Within DFT (PBEsol), monoclinic Ga5ScN6 (Cm) is found to have an electron band mass of 0.21 m₀.

Within DFT (PBEsol), orthorhombic Pb2ZrTiO6 (Pmm2) is found to have an a-axis lattice constant of 4.008 angstrom, a b lattice parameter of 7.933 angstrom, a lattice constant c of 4.274 angstrom, a calculated density of 7.937 g/cc, a nearest-neighbor distance averaged over all atoms of 2.033 angstrom and a minimum first-shell distance around Zr of 1.963 angstrom.

Sc4In3N7 (R-3m) (R-3m order with 14% unlike pairs) was studied in WC, where its V/N equals 11.9 Å³/atom.

tetragonal LaNi2Ge2 (I4/mmm) was studied in r2SCAN meta-GGA, where its DOS within ~0.2 eV of EF equals 0.777 states/eV per atom.

Within DFT (PBEsol), orthorhombic SiC (Amm2) (under biaxial strain of +3% in the (001) plane, other dimensions fixed) is found to have an elastic strain energy of 26.12 meV/atom and an average in-plane stress (tensile positive) of 12.12 GPa.

Within MACE-MPA-0 (machine-learned potential), a sheet of Hf2V2S3Se5 is found to have a formation enthalpy of -1.08 eV/atom.

orthorhombic RuCo3Si8 (Cmmm) (external pressure of 10 GPa) was studied in DFT (PBE), where its V/N equals 12.7 Å³/atom.

rhombohedral In2Al3P3As2 (R3m) ((0001) in-plane biaxial strain of +1.6%) was studied in RPBE, where its V/N equals 25.5 Å³/atom.

monoclinic Mg3Al2N4 (C2/c) was studied in PET-MAD-S 1.6 (machine-learned potential), where its V/N equals 10.8 Å³/atom.

Within WC, BaSrO2 (R-3m) (-1.5% biaxial strain in the (0001) plane) is found to have a V/N of 18.3 Å³/atom.

monoclinic NbWTi2O8 (Cm) was studied in r2SCAN+D3(BJ)-ATM, where its DOS within ~0.4 eV of EF equals 0.145 states/eV per atom.

orthorhombic KScHf2O6 (Amm2) (external pressure of 15 GPa) was studied in r2SCAN meta-GGA, where its a-axis lattice constant equals 7.979 angstrom, its b lattice parameter equals 5.526 angstrom, its lattice constant c equals 5.689 angstrom, its calculated density equals 7.111 g/cc, its nearest-neighbor distance averaged over all atoms equals 2.053 angstrom and its minimum first-shell distance around O equals 1.967 angstrom.

cubic Fe5ZnO8 (F-43m) was studied in DFT (PBEsol) (remark: not the ground state), where its magnetic moment per atom equals 0.57 μB/atom. When Zn0.5Fe2.5O4 (alloy, spinel, Fd-3m) is measured, the saturation moment per atom is 0.829 μB.

trigonal WMo3N4 (P-3m1) was studied in PET-MAD-S 1.6 (machine-learned potential), where its min. optical phonon freq. at Γ (imag. as negative) equals 83.45 1/cm.

rhombohedral Mo6CaS8 (R-3) (uniaxially strained by +1.6% along [0001]) was studied in DFT (PBEsol), where its a-axis lattice constant equals 8.997 angstrom, its lattice constant c equals 11.47 angstrom, its calculated density equals 5.404 g/cc, its nearest-neighbor distance averaged over all atoms equals 2.429 angstrom, its minimum first-shell distance around Mo equals 2.389 angstrom and its maximum distance from Mo to its first-shell neighbors equals 2.757 angstrom. Experiment gives unstrained Mo6CaS8 (rhombohedral, R-3) a = 9.19, c = 11.29 Å (hexagonal axes).

Within DFT (PBE), monoclinic GeSn2N4 (P2_1/m) is found to have a mean bond length between the Sn site and its 4 nearest neighbours of 2.041 angstrom.

Within DFT-LDA, MnFe2Al (R-3m) (-2% biaxial strain in the (11-20) plane) is found to have an a-axis lattice constant of 3.878 angstrom, a lattice constant c of 9.383 angstrom, a calculated density of 7.769 g/cc, a nearest-neighbor distance averaged over all atoms of 2.343 angstrom, a minimum first-shell distance around Fe of 2.341 angstrom and a maximum distance from Fe to its first-shell neighbors of 2.410 angstrom.

tetragonal Hf3TiO8 (P-4m2) was studied in MACE-MPA-0 (machine-learned potential), where its formation enthalpy equals -3.50 eV/atom.

PbTi2SnO6 (P4/mmm) (at 1.5 GPa) was studied in DFT (PBE) (remark: doubtful), where its electron band mass equals 0.67 m₀.

Within DFT (PBEsol), ZrTi2CrC4 (C2/m) (+1% biaxial strain in the (001) plane) is found to have an a-axis lattice constant of 10.26 angstrom, a b lattice parameter of 3.118 angstrom, a lattice constant c of 5.256 angstrom, a calculated density of 5.748 g/cc, a nearest-neighbor distance averaged over all atoms of 2.137 angstrom and a minimum first-shell distance around Ti of 2.114 angstrom.

A sheet of ZrSSe was studied in GFN1-xTB (tight binding), where its average two-dimensional elastic modulus E2D equals 45.17 N/m.

Within PET-MAD-S 1.6 (machine-learned potential), tetragonal Al2AsSb (P4/mmm) is found to have a min. optical phonon freq. at Γ (imag. as negative) of -88.20 1/cm.

Within DFT (PBEsol), tetragonal BaCo2As2 (I4/mmm) ((001) in-plane biaxial strain of +3%) is found to have an out-of-plane strain normal to (001) of -3.898 %.

beta-NbNO was studied in DFT (PBE), where its minimum first-shell distance around Nb equals 1.989 angstrom and its maximum distance from Nb to its first-shell neighbors equals 2.209 angstrom.

Within DFT (PBE), trigonal TaSi3C4 (P3m1) (uniaxially strained by +1.6% along [11-20]) is found to have a DOS within ~0.4 eV of EF of 0.151 states/eV per atom.

Within PET-OMat-S (machine-learned potential), rhombohedral ScInN2 (R-3m) ((0001) in-plane biaxial strain of +3.6%) is found to have a V/N of 12.9 Å³/atom.

A sheet of Sb2SeTe2 was studied in DFT (PBEsol), where its reciprocal of the direction-averaged inverse hole effective mass equals 0.332 m₀.

Within r2SCAN meta-GGA, tetragonal Zr2N (P4_2/mnm) (uniaxially strained by +1.2% along [001]) is found to have an a-axis lattice constant of 5.401 angstrom, a lattice constant c of 3.344 angstrom, a calculated density of 6.689 g/cc, a nearest-neighbor distance averaged over all atoms of 2.263 angstrom, a minimum first-shell distance around N of 2.263 angstrom and a maximum distance from N to its first-shell neighbors of 2.284 angstrom.

hexagonal WTaTe4 (P-6m2) ((0001) in-plane biaxial strain of -1.5%) was studied in DFT (PBEsol), where its calculated bandgap equals 0.00 eV.

Cr2O3 (R-3c) was studied in DFT (PBEsol), where its V/N equals 9.3 Å³/atom. As measured, it has a volume of 9.65 Å³/atom (diffraction).

Cu3Se2 (P-421m) was studied in DFT (PBE), where its DOS within ~0.2 eV of EF equals 0.854 states/eV per atom.

monoclinic FeTaO2Se2 (P2/m) (uniaxially strained by -0.75% along [001]) was studied in DFT (PBEsol), where its V/N equals 15.6 Å³/atom.